DFT results

C2 Ge1 Si2 Sn1 (#8), Sb on the Si site (Sb_Si), 1 of 10 replaced / MACE-MPA-0 (machine-learned potential) / substitution energy: 2.19 eV
As2 In5 P3 (11-20) (#160), film 4.2 angstroms in thickness / PBEsol / electron affinity: 3.65 eV
Hg6SeTe5 (Cm), (010) surface, 20.5 Å film / PBEsol / mean distance to the nearest neighbour: 2.739 Å / distance between the film's outermost nuclei: 18.74 Å / shortest distance between two atoms: 2.612 Å
C4 Nb2 Ta1 Ti1 (#10), neutral Nb vacancy (V_Nb) (site 1 of 2), 32-atom supercell / PBEsol / density of states within about 0.4 eV of the Fermi level: 0.280 states/eV per atom
gallium(II) selenide (GaSe), sheet / PBEsol / ionization energy: 5.87 eV
hexagonal GaTe (P63/mmc), sheet, 3 layers / PBE+D3(BJ) / cleavage energy: 0.31 J/m2
Ge5 Mo4 Si3 (#6), As on the Ge site (As_Ge) (site 1 of 5), x_As = 20% / PW91 / density of states within about 0.4 eV of the Fermi level: 0.217 states/eV per atom
Ag4 Cs1 K3 O4 (#44) / MACE-MPA-0 (machine-learned potential) / bulk modulus: 25 GPa
Cu2NI (C2), (100) surface, 7.0 Å film / PBEsol / mean distance to the nearest neighbour: 1.966 Å / distance between the film's outermost nuclei: 6.370 Å / shortest distance between two atoms: 1.775 Å
As1 Nb2 P1 (010) (#44), film 5.1 angstroms in thickness / PBE / density of states within about 0.2 eV of the Fermi level: 0.933 states/eV per atom
lithium gallium sulfide (LiGaS2) (#31) / r2SCAN / calculated band gap: 1.94 eV; vs expt.: LiGaS2 (Pna21): optical gap = 4.02 eV (at 80 K, from a Tauc plot of absorption, on a single crystal)
Co1 Mn1 Ni1 Pd1 (110) (#25), film 4.2 angstroms in thickness / PBEsol / work function: 4.88 eV
Ga1 O4 Tl1 Zn1 (#160), Au on the Zn site (Au_Zn), 1 of 4 replaced / HSE06 (remark: doubtful: the moment doesn't fit the electron count, so bands are partly filled on this k-mesh) / calculated widest gap near the Fermi level: 0.242 eV / calculated gap between filled and empty levels: 0.000 eV / net spin moment of the cell: 0.748 μB / largest spin moment on one atom: 0.398 μB
Ni2 Se1 Te1 (#160), sheet, 2-layer slab / PBE+D3(BJ) (remark: doubtful) / work function: 4.88 eV
magnesium silicon nitride (MgSiN2) (#166), Zn on the Mg site (Zn_Mg), 1 of 7 replaced / r2SCAN / substitution energy: 2.39 eV
S6 Ta1 Te2 W3 (#156) / r2SCAN (remark: doubtful) / density of states within about 0.4 eV of the Fermi level: 0.246 states/eV per atom